Sn₂Ge₃S₂Se₃ (R3m) by PET-OMat-S (machine-learned potential) => polycrystalline shear modulus in the Voigt-Reuss-Hill approximation 19.72 GPa, E_Hill 49.40 GPa, elastic constant C11 74.81 GPa, elastic constant C12 21.28 GPa, elastic constant C13 23.57 GPa, elastic constant C33 34.18 GPa
Nb₂WIrO₈ (Imm2) by PBEsol+DMFT => computed bandgap 0.0 eV
Y₂CrTeO₈ (Cmmm) by SOGGA11 => net magnetization 0.2 μB/atom
AgAlSiTe4 (I-4), +2.4% uniaxial strain along [001] by HSE06 hybrid DFT => atomic volume 31 Å3/atom
CoTeO (P4/nmm) by HSE06 hybrid DFT (remark: doubtful: it includes the strain energy of another functional's geometry) => heat of formation -0.4 eV atom⁻¹
Sr2AsBr (R-3m) by HSE06 hybrid DFT => atomic volume 33 Å3/atom
AgAlGeO4 (C2) by r2SCAN meta-GGA (remark: doubtful) => harmonic mean of the directional hole effective masses 4.656 mₑ
C₂₄H₁₆ (P2₁) by rVV10 => wavenumber of the lowest-lying optical phonon at the Brillouin zone centre (negative if imaginary) 23.26 1/cm
β-stannous sulfide, under biaxial strain of -1% in the (010) plane by evGW@r2SCAN => computed direct gap E_g,dir 1.392 eV [lab value: unstrained SnS (orthorhombic puckered-layer (Pmcn), Pnma): smallest direct gap 1.28 eV (300 K, polarized reflection/transmission)]
LaAlF₆ (Fm3̄m) by HSE06 hybrid DFT => computed bandgap 9.3 eV
Mg2LuSbO6 (R3), on the lattice of Mg2ScSbO6 by DFT (PBEsol) => compression modulus 181 GPa
Fe₅Ga₄Si (P4/mmm) by PET-OMat-S (machine-learned potential) => atomic volume 12 Å3/atom
2H-niobium(IV) sulfide (P6₃/mmc), under biaxial strain of +1.5% in the (0001) plane by N12 => computed bandgap 0.0 eV [lab value: unstrained NbS2 (2H, P63/mmc): band gap 0 eV (a metal, no gap)]
CS₂ (carbon bisulfide) (P4₂/mnm) by rVV10 => wavenumber of the lowest-lying optical phonon at the Brillouin zone centre (negative if imaginary) 58.66 1/cm
Zr₂MnCu (Immm), under biaxial strain of +3% in the (001) plane by DFT (PBEsol) => computed bandgap 0.0 eV
Sn2Si2CGe3 (Cmm2), +3% shear strain between [001] and [010] by r2SCAN meta-GGA => electronic DOS in a window of about ±0.2 eV centered on the Fermi energy 0.117 states/eV per atom, E(ε) − E(0) 3.416 meV/atom, shearing stress 1.715 GPa